Computed values

CoSiV [Pnma, no. 62], (010) surface plane, d_slab = 3.5 Å | r2SCAN meta-GGA | work function φ: 4.64 eV
BiSbTe3, Mg dopant on a Sb site (5-fold site) in a sheet, site fraction 1/6 | PBE+D3(BJ) (remark: doubtful) | work function φ: 4.25 eV
NiW [P4/mmm, no. 123], (110) surface plane, d_slab = 3.7 Å | AM05 | work function φ: 3.95 eV
In2Sb3 [P-3m1, no. 164], (10-11) surface plane, d_slab = 10.7 Å | DFT (PBE) | work function φ: 4.38 eV
BaMn2P2, thin (101)-oriented layer, thickness ~11 Å, As replacing the outermost P atoms | r2SCAN meta-GGA (remark: doubtful) | work function φ: 3.98 eV
hexagonal WO3 [P6/mmm], (11-20) surface, 5.0 Å film | r2SCAN meta-GGA | work function φ: 5.90 eV; vs experimental value: WO3 (P21/c): work function = 6.8 eV (photoemission spectroscopy)
CuMgO3 [R-3, no. 148], (0001) surface plane, d_slab = 18.2 Å | r2SCAN meta-GGA | work function φ: 7.72 eV
B1 SSc, (001) surface plane, d_slab = 12.9 Å | DFT (PBE) | work function φ: 2.82 eV
body-centered cubic Mo, (111) surface plane, d_slab = 12.8 Å | DFT (PBEsol) | work function φ: 4.06 eV; vs experimental value: work function = 4.3 eV (single crystal, (111) face, thermionic emission)
CGe4Si5 [Imm2, no. 44], (100) surface plane, d_slab = 7.5 Å | DFT (PBEsol) | work function φ: 4.78 eV
hcp Pb [P63/mmc], (10-10) surface, 14.9 Å film | DFT (PBEsol) | work function φ: 3.81 eV; vs experimental value: Pb (Fm-3m): work function = 4.25 eV
CrSb2 [Pnnm], (001) surface, 6.3 Å film | DFT (PBE) (remark: not the ground state) | work function φ: 4.12 eV
TiVSi4 [P2/c], (001) surface, 11.5 Å film | DFT-LDA | work function φ: 4.89 eV
Ag2NiSn, thin (100)-oriented layer, roughly 9 angstroms thick, using the ordered phase's crystallographic axes | r2SCAN meta-GGA | work function φ: 4.53 eV
NaCl-type SbTh, (001) surface plane, d_slab = 12.6 Å | r2SCAN+rVV10 | work function φ: 3.54 eV
HfTa3 [Cmmm, no. 65], (010) surface plane, d_slab = 7.1 Å | DFT (PBEsol) | work function φ: 4.65 eV